compound & symmetry & system & method & remark & result & experiment \\
\hline
W$_2$MoO$_9$ & P4/mmm, no. 123 & pressurized to 4 GPa & DFT (r2SCAN) & - & average volume per atom 13.5 Å³/atom & - \\
ScIn$_2$YN$_4$ & P3m1, no. 156 & under biaxial strain of -3% in the (11$\bar{2}$0) plane & DFT-PBEsol & - & average volume per atom 15.1 Å³/atom & - \\
MgSiP$_2$ (magnesium silicon diphosphide) & P3m1, no. 156 & - & DFT-PBEsol & - & average volume per atom 21.1 Å³/atom & MgSiP2 (I-42d): volume = 20.65 Å³/atom (diffraction) \\
Al$_2$InGaS$_6$ & R3, no. 146 & - & HSE06@PBE & - & calculated direct gap E$_g$,dir 2.960 eV & - \\
Mg$_2$ZnO$_3$ & P$\bar{3}$m1, no. 164 & under biaxial strain of +1% in the (0001) plane & DFT (LDA) & - & conduction-band effective mass 0.32 m_e & - \\
BaSr2Hf3O9 & P4/mmm & - & SevenNet-0 (machine-learned potential) & - & incompressibility 166 GPa & - \\
Ni$_2$Ge$_2$O$_7$ & C2/m, no. 12 & - & PBE+U & - & average volume per atom 11.8 Å³/atom & - \\
B20 cobalt monosilicide & - & - & DFT (r2SCAN) & - & incompressibility 248 GPa & bulk modulus = 207 GPa \\
PbBr$_2$ (plumbous bromide) & - & 2D slab, isotropic in-plane strain of +4.8% & HSE06@PBE & - & EA 4.13 eV & - \\
Ga$_3$AlP$_4$ & P3m1, no. 156 & - & GFN1-xTB (tight binding) & - & average volume per atom 22.2 Å³/atom & - \\
Sc$_2$YAlN$_4$ & Cm, no. 8 & - & PET-OMat-S (machine-learned potential) & - & formation energy -1.61 eV atom⁻¹ & - \\
SnHfSiO$_6$ & P2, no. 3 & +3% uniaxial deformation along [010], cell otherwise fixed & HSE06@PBE & - & calculated direct gap E$_g$,dir 5.235 eV & - \\
TiMoSi$_2$ & Pmm2, no. 25 & - & TPSS & doubtful: it includes the strain energy of another functional's geometry & formation energy -0.43 eV atom⁻¹ & - \\
WMo$_3$S$_6$Se$_2$ & Cm, no. 8 & +4.5% biaxial (100) strain at constant perpendicular cell length & GFN1-xTB (tight binding) & doubtful: it relaxed to a cell whose proportions differ from the given one's by over 8% & conduction-band effective mass 0.81 m_e & - \\
PbSnO$_3$ (lead metastannate) & Cmcm, no. 63 & lattice fixed to that of PbGeO$_3$ & MACE-MPA-0+D3(BJ) (machine-learned potential) & - & incompressibility 202 GPa & - \\
NaTl-type LiCd & - & - & PBEsol+D3(BJ) & - & lowest optical phonon frequency at Γ (imaginary shown as negative) 135.9 cm⁻¹ & - \\
NaLaZr2O6 & Fm-3m & - & DFT-PBE & - & calculated direct gap E$_g$,dir 2.623 eV & - \\
Co & Fm-3m & - & EAM (force field) & - & modulus of rigidity (Hill average) 59.93 GPa; Young's modulus (Voigt–Reuss–Hill average) 161.5 GPa; elastic stiffness c11 213.5 GPa; elastic stiffness c12 157.5 GPa; elastic stiffness c44 99.09 GPa; Hill-averaged Poisson ratio 0.347 & Young's modulus = 199.7 GPa (β (fcc), 298 K), C11 = 225 GPa (298 K), C12 = 160 GPa (298 K), C44 = 92 GPa (298 K), Poisson's ratio = 0.337 (β (fcc), 298 K); Co (ε, hcp, P63/mmc): shear modulus = 77.3 GPa \\
IrSnO$_4$ & Cmmm, no. 65 & under biaxial strain of +3% in the (100) plane & DFT-PBE & - & cell length a 6.571 angstrom; unit cell dimension b 6.862 angstrom; c-axis lattice parameter 3.328 angstrom; D$_{calc}$ 8.298 g/cm^3; average distance from each atom to its closest neighbor 2.041 angstrom; min. Ir–1NN distance 2.002 angstrom & - \\
PbSi$_4$C$_5$ & I$\bar{4}$, no. 82 & - & PET-MAD-S 1.6 (machine-learned potential) & - & formation energy 0.11 eV atom⁻¹ & - \\
Sn$_2$CGe & P6$_3$mc, no. 186 & under biaxial strain of +2% in the (0001) plane & MACE-MPA-0 (machine-learned potential) & - & average volume per atom 22.7 Å³/atom & - \\
MnP-type NiSi & Pnma & -2% biaxial strain in the (001) plane & DFT-PBEsol & - & DOS near E$_F$ (about ±0.2 eV) 0.305 states/eV per atom & - \\
ZrVSe$_2$Te$_2$ & - & 2D slab, isotropic in-plane strain of +2.4% & hybrid DFT (HSE06) & - & net spin moment 0.28 μ_B/atom & - \\
Mn$_3$Zn$_2$In & P4/mmm, no. 123 & - & revPBE & - & DOS near E$_F$ (about ±0.2 eV) 0.705 states/eV per atom; spin polarization P close to the Fermi level -44.63 %; maximum site-projected spin moment 3.113 μB & - \\
Cd$_2$HfTiO$_6$ & R3, no. 146 & - & DFT-PBE & - & formation energy -2.35 eV atom⁻¹ & - \\
La$_2$Lu$_2$Si$_3$ & P$\bar{6}$m2, no. 187 & pressurized to 1.5 GPa & DFT-PBE & - & DOS near E$_F$ (about ±0.2 eV) 1.063 states/eV per atom & - \\
InAlPAs & Pm, no. 6 & lattice fixed to that of InAlPSb & DFT (LDA) & - & average distance from each atom to its closest neighbor 2.523 angstrom; mean As-site bond distance (CN = 4) 2.610 angstrom & - \\
rock-salt CaO & Fm-3m & - & DFT (r2SCAN) & - & temperature of fusion (T$_{fus}$) 2969 K; Hill-averaged Poisson ratio 0.216; polycrystalline longitudinal elastic wave velocity v$_l$ 8.226 km/s; S-wave velocity of the polycrystalline material 4.952 km/s; Θ$_D$ (elastic) 678.0 K & melting point = 2850 °C, Poisson's ratio = 0.23, longitudinal speed of sound = 8.094 km/s (300 K, isotropic average from elastic moduli), transverse speed of sound = 4.92 km/s (rock salt, 298 K, Hill average of single-crystal constants, ultrasonic pulse), Debye temperature = 671 K (300 K, from elastic constants) \\
WCSe & - & sheet & DFT-PBEsol & - & electron work function 4.09 eV & - \\
NaVS$_2$ & C2/m, no. 12 & - & DFT-PBE & - & DOS near E$_F$ (about ±0.4 eV) 0.654 states/eV per atom; maximum site-projected spin moment 1.705 μB & - \\
Na2Ca2AsSb & P4mm & - & DFT-PBE & - & lowest optical phonon frequency at Γ (imaginary shown as negative) -55.47 cm⁻¹ & - \\
Sr$_2$OsGeO$_6$ & Fm$\bar{3}$m, no. 225 & - & MACE-MPA-0 (machine-learned potential) & - & lowest optical phonon frequency at Γ (imaginary shown as negative) -146.4 cm⁻¹ & - \\